Simulation summary

| crystal | space group | system | observed | theory | remark | result |
|---|---|---|---|---|---|---|
| Ti3Si4 | Cmcm, orthorhombic | - | - | DFT-PBEsol | - | total magnetic moment per atom 0.00 μB per atom |
| HfNi2Al5 | I4/mmm | - | - | DFT-r2SCAN | - | formation enthalpy -0.58 eV atom⁻¹ |
| Ag2CdGeTe3Se | Cm | interstitial Cu | - | a hydrogen-like model (on r2SCAN+rVV10's band mass) | a hydrogen-like estimate | donor ionization energy ΔE_D from the conduction band edge 0.01 eV; deepest defect transition level, from the nearer of the VBM and CBM 0.01 eV |
| In4Sn3O12 | P-1, triclinic | neutral vacant In site, In-rich | - | DFT-r2SCAN | - | formation energy E_f 7.78 eV |
| B2 HfRu | - | (110) slab | - | DFT-r2SCAN | - | r²SCAN ΔE_ads(F) -2.257 eV |
| TaSb3O8 | Pc | (010) surface | - | band alignment in G0W0 (on r2SCAN's bands) | about 0.9 eV more on a face of like energy; a learned potential puts a cut that couldn't be used 0.23 J/m² lower | CBM energy above the H⁺/H₂ redox level at pH 7 (G₀W₀) -0.06 eV; limiting driving force for water splitting at pH 7 on the most stable surface (G0W0) -0.06 eV |
| Sc3Ge | P4_2/n, tetragonal | - | - | r2SCAN+rVV10 | - | atomic volume 21.7 Å³ per atom |
| polar orthorhombic ZrO2 | - | - | ZrO2 (P21/c): band gap 5.5 eV | DFT-HSE06 | - | calculated band gap E_g 5.52 eV |
| Bi2S3 | Pnma, orthorhombic | interstitial H atom | - | the study of a defect (r2SCAN+rVV10, against HSE06's band edges) | - | defect formation energy at mid-gap under the most favorable growth conditions 0.52 eV |
| LaFeGeH | P4/nmm | - | - | DFT-r2SCAN | - | atomic volume 17.1 Å³ per atom |
| Sc5Zr3N8 | R-3m, rhombohedral | - | - | DFT-PBEsol | - | modulus of elasticity in shear 176 GPa; Young's modulus 422 GPa |
| Cu2ZnSiTe2S2 | C2, monoclinic | - | - | DFT-r2SCAN | - | calculated band gap E_g 1.10 eV |